Calculated properties

Q: What does EAM (force field) give for Pd3Au (I4/mmm) (-2.25% biaxial strain in the (100) plane)?
A: The lowest optical phonon at the zone centre (negative if imaginary) is 107.9 cm⁻¹.

Task: estimate the HSE06+D3(BJ) result for WMo2S2Se4 (Cm) (+1.2% uniaxial strain along [010]).
Answer: calculated smallest direct gap 1.847 eV

Q: What does r²SCAN give for tetragonal ZnCoV4 (P4/mmm, No. 123)?
A: The density is 7.119 g/cm³, the mean distance to the nearest neighbour is 2.514 Å, the lattice constant a is 2.536 Å, the lattice constant c is 11.90 Å and the mean distance from the Co site to its 12 nearest neighbours is 2.507 Å.

Task: estimate the r²SCAN result for orthorhombic GaIn5P6 (C222, No. 21).
Answer: volume 25 Å³ per atom

Q: What does r²SCAN give for tetragonal ZnCu2Sc3 (P4/mmm, No. 123)?
A: The volume is 17 Å³ per atom.

Task: estimate the HSE result for Rb2HfCl2I4 (C2/m) (remark: without LO-TO splitting).
Answer: top optical phonon 287 cm⁻¹

Task: estimate the DFT-LDA result for hexagonal MnCd2S3 (P6_3mc, No. 186) (remark: not the ground state).
Answer: largest spin moment on one atom 4.194 μB

Task: estimate the GGA-PBEsol result for tetragonal IrLiRb2Cl6 (I4/m, No. 87) (remark: doubtful).
Answer: mean electron mass 0.79 electron masses

Q: What does HSE give for Mg3Zn3S4Te2 (P3m1)?
A: The mean electron mass is 0.21 electron masses.

Q: What does r²SCAN give for monoclinic SrBaC2O6 (P2_1/m, No. 11)?
A: The volume is 15 Å³ per atom.

Task: estimate the r²SCAN result for tetragonal ZrHfO4 (I-4m2, No. 119).
Answer: lattice constant a 3.996 Å, lattice constant c 10.60 Å, density 6.550 g/cm³, mean distance to the nearest neighbour 2.062 Å, shortest distance from O to its first shell of neighbours 2.057 Å and longest distance from O to its first shell of neighbours 2.161 Å

Task: estimate the MACE-MPA-0 (machine-learned potential) result for SrCaY4Ag4Au2 (Imm2).
Answer: volume 25 Å³ per atom

Q: What does r²SCAN give for tetragonal Al2CuZr2 (P4/mbm, No. 127)?
A: The density of states within about 0.2 eV of the Fermi level is 0.438 states/eV per atom.

Task: estimate the HSE result for Rh2AuZn3 (Cmmm).
Answer: calculated band gap 0.0 eV

Task: estimate the DFT-LDA result for Ta4InGeN2 (P-6m2).
Answer: density of states within about 0.2 eV of the Fermi level 0.426 states/eV per atom

Q: What does r²SCAN give for tetragonal Pt3YP (P4mm, No. 99)?
A: The energy of formation is -1.1 eV per atom.

Task: estimate the MACE-MPA-0 (machine-learned potential) result for Pb3ZnSeTe3 (Pm).
Answer: shear modulus (Hill average) 4.51 GPa, Young's modulus (Hill average) 12.86 GPa, Poisson's ratio (Hill average) 0.427, longitudinal speed of sound in a polycrystal 2.314 km/s, transverse speed of sound in a polycrystal 0.827 km/s and elastic Debye temperature 84.56 K

Task: estimate the PBEsol+SOC result for oP10-CrB4.
Answer: density of states within about 0.4 eV of the Fermi level 0.117 states/eV per atom

Task: estimate the DFT-LDA result for LaAu2Al (R-3m).
Answer: energy of formation -0.7 eV per atom

Q: What does HSE give for BaB2HfO6 (R-3)?
A: The volume is 13 Å³ per atom.
In the lab, BaB2HfO6 (R3c) shows a volume of 13.00 Å³/atom (295 K, diffraction).

Q: What does HSE12 give for tetragonal Al5Ni4Ru (P4/mmm, No. 123)?
A: The density of states within about 0.2 eV of the Fermi level is 0.274 states/eV per atom.

Q: What does PET-OMAD-S (machine-learned potential) give for Zn2PBr (P-4m2)?
A: The lowest optical phonon at the zone centre (negative if imaginary) is 68.90 cm⁻¹.

Q: What does AM05 give for tetragonal In2Zn2NiPdTi2 (P-4m2, No. 115)?
A: The energy of formation is -0.3 eV per atom.

Q: What does TM give for Zr2Se (P63/mmc) (+1% biaxial strain in the (11-20) plane)?
A: The density of states within about 0.2 eV of the Fermi level is 0.546 states/eV per atom, the energy relative to the unstrained cell is 2.904 meV/atom and the mean in-plane stress, positive in tension is 2.146 GPa.